Computed values

When unstrained Rb3TiF7 (P4/mbm) is measured, a = 8.202, c = 5.979 Å (diffraction). When unstrained Rb3TiF7 (phase not stated) is measured, the density is 3.63 g/cm³.
Q: What does PBE give for Rb<sub>3</sub>TiF<sub>7</sub> [P4/mbm] (+1% biaxial strain in the (001) plane)?
A: The lattice parameter a is 8.380 Å, the length of lattice vector c is 5.995 Å, the crystal density is 3.449 g cm⁻³, the mean nearest-neighbour distance is 2.264 Å, the shortest Rb nearest-neighbour distance is 2.833 Å and the largest Rb–ligand distance in the first coordination shell is 3.150 Å.

Q: What does r2SCAN give for RuIrO<sub>4</sub> [Cmmm] (-1.5% biaxial strain in the (100) plane)?
A: The lattice parameter a is 6.404 Å, the cell parameter along the b axis is 6.265 Å, the length of lattice vector c is 3.101 Å, the crystal density is 9.539 g cm⁻³, the mean nearest-neighbour distance is 1.941 Å and the shortest Ru nearest-neighbour distance is 1.948 Å.